SrNiSn3 (I4mm): theory against experiment

Band gap: expt.: 0 eV (a metal, no gap) | calculated: DFT (PBEsol) 0.00 eV; WC 0.00 eV; HSEsol 0.00 eV; PBEsol+DMFT 0.00 eV; HISS+SOC 0.00 eV; optB88-vdW 0.00 eV; r2SCAN meta-GGA 0.00 eV; SCAN+rVV10 0.00 eV; MS-B86bl 0.00 eV; HSE06 hybrid DFT 0.00 eV; SCAN 0.00 eV; DFT (PBE) 0.00 eV; OFR2 0.00 eV; DFT-LDA 0.00 eV
Volume: expt.: 24.44 Å³/atom (diffraction) | calculated: DFT (PBE) 25.23 Å³/atom; HSE06 hybrid DFT 24.41 Å³/atom; PET-OMat-S (machine-learned potential) 25.1 Å³/atom; MACE-MPA-0 (machine-learned potential) 25.29 Å³/atom; r2SCAN+SOC 24.53 Å³/atom; DFT (PBEsol) 23.95 Å³/atom; HISS+SOC 24.08 Å³/atom; DFT-LDA 23.11 Å³/atom; r2SCAN meta-GGA 24.54 Å³/atom; MS-B86bl 24.64 Å³/atom
Superconducting temperature: expt.: 5 K | calculated: r2SCAN meta-GGA 0 K; PBEsol + SOC 0 K